DFT results

chalcopyrite MgSiAs2 (space group I-42d), +5.4% [001]/[100] shear strain | HSE06 hybrid DFT | calculated band-gap energy: 1.67 eV [expt.: unstrained MgSiAs2 (I-42d): band gap 1.83 eV]
tetragonal Nb10MnRe (space group I4/mmm) | WC | DOS near EF (about ±0.4 eV): 0.980 states/eV per atom
rhombohedral AgInSe2 (space group R-3m), uniaxial strain ε = -1.5% along [1-100] | HSE06 hybrid DFT | strain energy per atom: 1.096 meV/atom | longitudinal stress in uniaxial tension (+) or compression (−): -1.196 GPa
TaRhCo (space group P63/mmc) | MACE-MPA-0 (machine-learned potential) | ΔHf: -0.41 eV/atom